orthorhombic Ti8Rh7Al15 [Imm2, orthorhombic] by DFT (r2SCAN) -> modulus of rigidity (G) 94 GPa, Young's modulus 236 GPa
(2 1 0)-oriented cubic perovskite PbTiO3 surface by DFT (r2SCAN) -> specific surface energy 0.84 J/m²
trigonal Ti2Mn4Al3 [P-3m1, trigonal], neutral Ti vacancy, Ti-rich by DFT (r2SCAN) -> formation enthalpy 2.03 eV
(1 1 0)-oriented cubic Sr3Rh4Ga4 surface [I-43m, cubic] by RPBE -> adsorption energy of intact N2 (RPBE) -0.54 eV
orthorhombic Ru2Si3 [Pbcn, orthorhombic], N interstitial by r2SCAN, against HSE06's band edges -> defect donor level below the conduction band edge 0.54 eV, acceptor ionization energy 0.55 eV
(1 0 0)-oriented orthorhombic MgCdSeS surface [Pna2_1, orthorhombic] by DFT (r2SCAN) -> specific surface energy 0.45 J/m²
monoclinic La4CoIn [C2/m, monoclinic] by DFT (LDA) -> calculated density 7.43 g/cm³, energy relative to competing phases 23 meV/atom, electronic density of states at the Fermi level N(E_F) 0.91 per eV per atom
rhombohedral Hf2Ta2C3 [R-3m, rhombohedral], compare: mixture by BEEF-vdW against the same mixture relaxed again -> ΔE vs. competing-phase mixture (BEEF-vdW) 3 meV/atom
La5Au2 [C2/c], (100) surface by DFT (r2SCAN) -> specific surface energy 0.86 J/m²
monoclinic Ni15O16 [C2/m, monoclinic] by DFT (r2SCAN) (remark: the magnetic order is undecided) -> maximum local magnetic moment 1.58 Bohr magnetons, μ_0M_s 0.00 T, magnitude of the spin polarisation P at the Fermi energy 100 %, energy gain of the FM state over the most stable alternative spin configuration -129 meV per magnetic atom
zinc-blende MgTe by DFT (r2SCAN) -> calculated E_g 3.10 eV [experiment: band gap = 3.5 eV (quoted in the Experimental column of Table 1)]
orthorhombic Cs3AgSn4 [Pmmn, orthorhombic], neutral Sn vacancy by r2SCAN+rVV10 -> total magnetic moment difference (cell with one vacancy minus perfect cell) 0.00 Bohr magnetons